Calculated properties

At the r²SCAN level, the (110) face of Co4 Fe1 [I4/m, #87] (13.2 Å film) shows a surface energy of 2.85 J/m².
According to rMS-RPBEl, N2 Rb1 V1 [I-42d, #122] has a formation energy of -0.60 eV per atom.
According to WC, the (11-20) surface of MgPb2S2Se [P3m1] (10.1 Å film) has an electron affinity of 3.75 eV.
According to GGA-PBEsol, the Cd_In defect in Ag3 In1 Mg4 [P4/mmm, #123] (1 in 4) has a substitution energy of -0.12 eV.
According to r2SCAN+D3(BJ)-ATM, the (010) face of wolframite-type MgMoO4 [P2/c, #13] (5.7 Å film) has an electron affinity of 3.81 eV.
According to rMS-RPBEl, the Pb_Tl defect in H1 Pd3 Tl1 [Pm-3m, #221] (1 in 7) (remark: doubtful: the average over energy may be far from the value at the Fermi level itself, and can even change the other way) has a density of states within about 0.4 eV of the Fermi level of 0.138 states/eV per atom.
According to r²SCAN, the Au_Cu defect in Ag1 Co2 Cu1 [I4/mmm, #139] (1 in 9) has a density of states within about 0.4 eV of the Fermi level of 0.594 states/eV per atom, a spin polarisation near the Fermi level of -55.89 %, a net spin moment of the cell of 33.33 μB and a largest spin moment on one atom of 1.965 μB.
According to HSE, a neutral Si vacancy in YbNi2Si2 [I4/mmm] (25-atom cell, from the pure elements) (remark: doubtful: it includes the strain energy of another functional's geometry) has a formation energy of 2.47 eV.
According to GGA-PBEsol, the (110) face of Cu1 Hf1 S3 Tl1 [Cmcm, #63] (7.1 Å film) has an electron affinity of 3.80 eV.
At the optB88-vdW level, the Al_Co (q = 0) defect in Al2 Co1 Ta1 [P4/mmm, #123] (32-atom cell) shows a density of states within about 0.4 eV of the Fermi level of 0.443 states/eV per atom, a spin polarisation near the Fermi level of 0.95 %, a net spin moment of the cell of 0.644 μB and a largest spin moment on one atom of 0.157 μB.
At the MGGAC level, the (010) face of ordered In0.5Ga0.5As [Pmc2_1, #26] (7.2 Å film) shows an electron affinity of 3.78 eV.
At the mBEEF level, CaOBr [C2/m] (remark: doubtful) shows an electron effective mass of 1.37 electron masses.
At the N12 level, the (110) face of Ca1 N1 Rh1 [P4/mmm, #123] (12.6 Å film) (remark: doubtful) shows a work function of 3.18 eV.
At the r2SCAN+D3(BJ)-ATM+SOC level, the (100) face of Ba1 F1 Ga1 Sb1 [P4/nmm, #129] (7.2 Å film) (remark: doubtful) shows a density of states within about 0.2 eV of the Fermi level of 0.221 states/eV per atom.
At the r2SCAN-L level, Ti4CoAl3 [Cm] shows a density of states within about 0.4 eV of the Fermi level of 0.925 states/eV per atom.
According to r2SCAN+D3(BJ), a sheet of Se1 Te1 Zr1 [P6_3mc, #186] (2 layers) has an electron affinity of 4.94 eV.
According to rev-vdW-DF2, the Br_i (q = 0) defect in Br1 Cl3 W1 [Immm, #71] (30-atom cell) (remark: doubtful: the moment doesn't fit the electron count, so bands are partly filled on this k-mesh) has a calculated widest gap near the Fermi level of 0.221 eV and a calculated gap between filled and empty levels of 0.000 eV.
At the r²SCAN level, Ga1 Rh3 Sc2 [P-3m1, #164] shows a density of states within about 0.4 eV of the Fermi level of 0.283 states/eV per atom.
At the PBE0 level, a neutral H interstitial in Ga3NPAs [P3m1] (48-atom cell) shows a calculated gap between filled and empty levels of 0.000 eV.
According to SG4, the Hf_Zr defect in Ir5 P1 Zr1 [P4/mmm, #123] (1 in 4) (remark: doubtful: it includes the strain energy of another functional's geometry) has a substitution energy of -0.24 eV.
At the r²SCAN level, At1 F1 Ra1 [P4/nmm, #129] (remark: doubtful) shows a hole mass (harmonic mean over directions) of 0.792 m_e.
In experiments on Ba5 O15 Ta4 (P-3m1), the band gap is 3.98 eV (powder, UV-vis diffuse reflectance). At the HSE level, Ba5 O15 Ta4 [P-3m1, #164] shows a calculated widest gap near the Fermi level of 4.544 eV and a calculated gap between filled and empty levels of 4.544 eV.
At the r2SCAN+SOC level, Ba4 Cu1 Pt7 [Cmm2, #35] (close pair) shows a density of states within about 0.4 eV of the Fermi level of 0.445 states/eV per atom.
According to HSE, the (110) face of Mg2 N3 Ta1 [C2/c, #15] (14.9 Å film) has an ionization energy of 4.85 eV.